Simulation summary

Crystal & Symmetry & System & Theory & Remark & Volume [Å^3/atom] & observed \\
\hline
ordered PtNiGa1.5Al1.5 & No. 6 & -1.5% isotropic strain within the (001) plane & SevenNet-l3i5 (machine-learned potential) & - & 15.1 & - \\
WTiS3Se & P3m1 & - & PBE+D3(BJ) & - & 18.4 & - \\
Hf2P & No. 189 & -3% isotropic strain within the (0001) plane & r2SCAN & - & 17.1 & - \\
K2PtSeS & No. 47 & - & PBE & - & 26.7 & - \\
AgCoSi2O6 & No. 15 & - & PBE+U & - & 11.7 & - \\
ordered In0.6Ga0.4P0.6As0.4 & No. 44 & +1% isotropic strain within the (001) plane & SevenNet-l3i5 (machine-learned potential) & - & 25.6 & - \\
Ru2PtNi & P3m1 & - & WC & - & 13.3 & - \\
Ba2SrP2O8 & R-3m & - & PBEsol & - & 13.9 & - \\
TiAgPt2 & P4/mmm & - & LAK & - & 16.4 & - \\
BaTaSbO6 & No. 216 & - & LAK & - & 14.2 & - \\
Fe3TeO6 & R3 & -0.75% uniaxial strain along [0001] & SevenNet-0 (machine-learned potential) & - & 11.5 & - \\
YLuSe2F2 & R-3m & +1.6% biaxial strain in the (0001) plane & r2SCAN+D3(BJ) & - & 20.8 & - \\
LaFeO3 (lanthanum ferrite) & No. 221 & - & PBEsol & - & 11.0 & LaFeO3 (Pnma): volume = 12.10 Å³/atom (50 K, diffraction) \\
ordered Hf0.5Ti0.5Si2 & No. 22 & pressurized to 2.5 GPa & PET-OMat-S (machine-learned potential) & - & 15.0 & - \\
B2 GdRh & - & pressurized to 4 GPa & CHGNet 0.3.0 (machine-learned potential) & - & 20.1 & GdRh (Pm-3m) at ambient pressure: volume = 20.27 Å³/atom (diffraction) \\
cinnabar-type mercury telluride & - & - & PBE & - & 33.1 & HgTe (F-43m): volume = 33.85 Å³/atom (diffraction) \\
Tc (technetium) & No. 225 & - & PBE & - & 14.5 & Tc (P63/mmc): volume = 14.30 Å³/atom (diffraction) \\
CsTlF3 & Fm-3m & -1.6% biaxial strain in the (110) plane & PET-OMAD-S (machine-learned potential) & - & 21.3 & - \\
alpha-cristobalite SiO2 & P41212 & - & PBE+D3(BJ)-ATM & - & 14.0 & volume = 14.11 Å³/atom (10 K, diffraction) \\
NbZr2O6 & No. 139 & - & PBEsol & - & 10.6 & - \\
ordered Hf0.25Zr0.375Ti0.375Si & No. 25 & pressurized to 9 GPa & r2SCAN & doubtful: the cell's symmetry or starting geometry may have kept it from a lower structure & 15.5 & - \\
rock-salt titanium nitride & No. 225 & uniaxial strain ε = +1.5% along [110] & LDA & - & 9.1 & unstrained TiN (Fm-3m): volume = 9.51 Å³/atom (diffraction) \\
Sb4As3I3 & No. 12 & -1% isotropic strain within the (001) plane & PBE+D3(BJ) & - & 29.4 & - \\
Ba2SnTiO6 & No. 123 & -1% isotropic strain within the (001) plane & PET-MAD-S 1.6 (machine-learned potential) & - & 13.3 & - \\